Simulation summary

## VO2 (Cm)
r²SCAN+U results
ΔH_f: -2.4 eV per atom
experiment: VO2 (P21/c): formation enthalpy = -713 kJ/mol (298 K)

## AgP2 (P21/c)
r²SCANh results
mean atomic volume: 19 A^3/atom
experiment: volume = 18.76 Å³/atom (diffraction)

## Cs2MnBr2Cl4 (I4/mmm)
r²SCAN+U results
maximum atomic magnetic moment μ_max: 3.28 Bohr magnetons
J_s: 0.00 T
lowest energy among non-FM spin configurations, referenced to FM: -3 meV per magnetic atom

## Li2PbF6 (P-31m)
r²SCAN+rVV10 results
ρ: 5.60 g/cm^3
formation energy with respect to competing phases: -79 meV atom⁻¹
E_coh: 3.97 eV per atom

## pyrite-type ZnS2
HSE06 results
computed energy gap: 2.5 eV
experiment: band gap = 2.7 eV

## RbTlBr2 (Amm2)
r²SCAN+rVV10 results
magnetic moment per atom: 0.0 μ_B/atom

## YCo2RuB2 (Cmmm), spin polarization neglected
r²SCAN results
ρ: 7.94 g/cm^3
E_coh: 5.80 eV per atom
density of states at the Fermi energy: 0.561 per eV per atom

## SbB3S6 (Cc)
r²SCAN results
magnetic moment per atom: 0.0 μ_B/atom

## RePSe (P21/c)
r²SCAN results
modulus of rigidity: 130 GPa
E: 308 GPa

## TlBaI3 (R-3)
HSEsol results
ΔH_f: -1.4 eV per atom

## BeB2C2 (Pmmn), compare: mixture
RPBE results
volume calculated with the RPBE functional: 7.99 A^3/atom
RPBE formation energy: -0.083 eV per atom

## LaCuSb2 (P4/nmm)
r²SCAN+rVV10 results
magnetic moment per atom: 0.0 μ_B/atom

## Tl2CoI4 (P21)
r²SCAN results
ΔH_f: -0.6 eV per atom

## Gd2Zn6Ge3 (P-62m)
r²SCAN results
magnetic moment per atom: 0.0 μ_B/atom

## CdZnCl4 (P2/m)
HSE06+D3 results
computed min. direct gap: 5.01 eV
ρ: 3.60 g/cm^3

## K2MoCl4 (P4/mmm)
r²SCAN results
mean atomic volume: 29 A^3/atom